{"formula": "rock-salt ClLi", "xc": "r2SCAN meta-GGA", "calculated band gap [eV]": 7.4, "expt.": "band gap 9.5 eV (rock-salt, approximate)"}
{"formula": "K4SeTe(11-20) surface", "sg": "R-3m, No. 166", "case": "8.3 Å slab", "xc": "HSE06@PBE", "calculated band gap [eV]": 2.4}
{"formula": "SnGeSi4", "sg": "Imm2", "case": "(100) surface, 6.0 Å film, hydrogen-capped", "xc": "HSE06@PBE", "calculated band gap [eV]": 1.8}
{"formula": "Lu2O7Si2", "sg": "C2/m, No. 12", "xc": "HSE06 hybrid DFT", "calculated band gap [eV]": 6.5, "expt.": "optical gap 7.15 eV (10 K, exciton peak in synchrotron VUV luminescence excitation)"}